Li₄SiGeO₆ (space group Cm, monoclinic) / DFT-PBEsol / hole mass (harmonic mean over directions) 2.568 m_e / shear modulus (Hill average) 45.15 GPa / Young's modulus (Hill average) 113.2 GPa / highest zone-centre vibration of the computed cell 1001 cm⁻¹ / energy of mixing from Li2GeO3 and Li2SiO3 in the Cmc21 structure 2.343 meV/atom / Poisson's ratio (Hill average) 0.254
ZrTiP₂Cl₂, gallium substituting for titanium in a sheet, 1 in 6 / DFT (r2SCAN) (remark: doubtful) / ionization potential 6.41 eV
LaGd3O6 (space group Pm), N substituting for O (site 1 of 6), 1 in 18 / DFT-PBE / net spin moment of the cell 64 μB / largest spin moment on one atom 6.790 μB
ZrPtSe₄ (space group P-3m1, trigonal), antimony substituting for platinum, 1 in 4 / PET-MAD-S 1.6 (machine-learned potential) (remark: doubtful: it includes the strain energy of another functional's geometry) / substitution energy 0.96 eV
AuCd-type MoIr / DFT (r2SCAN) / volume 14.8 Å³/atom [expt.: volume = 14.64 Å³/atom (diffraction)]
ZrPtS₄ (space group P3m1, trigonal), niobium substituting for zirconium, 1 in 4 / PBE+D3(BJ) (remark: doubtful) / net spin moment of the cell 0.333 μB / largest spin moment on one atom 0.145 μB
ZnO, (10-10) thin film, about 11 Å thick, with Ni for the outermost Zn / optB88-vdW / work function 5.57 eV
Nb₃CN₂ (space group Amm2, orthorhombic) / DFT-PBE / density of states within about 0.4 eV of the Fermi level 0.264 states/eV per atom